Simulation summary

In the lab, Mn3Si (Fm-3m) shows a formation enthalpy of -137 kJ/mol (298 K). At the rVV10 level, Mn3Si [Fm-3m] shows a formation energy of -0.3 eV per atom.

As measured, NiB (Cmcm) has a = 2.925, b = 7.396, c = 2.966 Å (diffraction, on the paper's own axes). At the MS2 level, CrB-type NiB shows a lattice constant a of 2.934 Å, a lattice constant b of 7.318 Å and a lattice constant c of 2.937 Å.

As measured, InGaO3 (P63/mmc) has a volume of 11.42 Å³/atom (diffraction). According to RPBE, hexagonal InGaO3 has a volume of 12 Å³ per atom.

Measurements on K2Mn(SO4)2(H2O)2 (phase not stated) find a formation enthalpy of -743.7 kcal/mol (298 K). At the r2SCAN0 level, K2Mn(SO4)2·2H2O [P-1] shows a formation energy of -1.7 eV per atom.

Measurements on Ca3Cr2Si3O12 (Ia-3d) find a formation enthalpy of -6034.6 kJ/mol, or -3.1272 eV/atom (uvarovite, 298 K). At the B3LYP level, uvarovite (Ca3Cr2Si3O12) shows a formation energy of -3.1 eV per atom.

In the lab, CuMnO2 (C2/m) shows a bulk modulus of 116 GPa (monoclinic distorted delafossite, powder, synchrotron XRD in diamond anvil cell). According to SCAN, Reuss's bound, as under hydrostatic pressure, CuMnO2 [C2/m] has a bulk modulus of 113 GPa.

As measured, TeO2 (P41212) has a smallest direct gap of 3.79 eV (alpha-TeO2 (paratellurite), powder, diffuse reflectance spectroscopy). At the PBE0 level, paratellurite (TeO2) (on the r2SCAN structure) shows a computed least direct gap of 4.94 eV.

In the lab, ZrI3 (P63/mcm) shows a volume of 37.78 Å³/atom (diffraction). According to MS2, ZrI3 [Pmmn] has a volume of 42 Å³ per atom.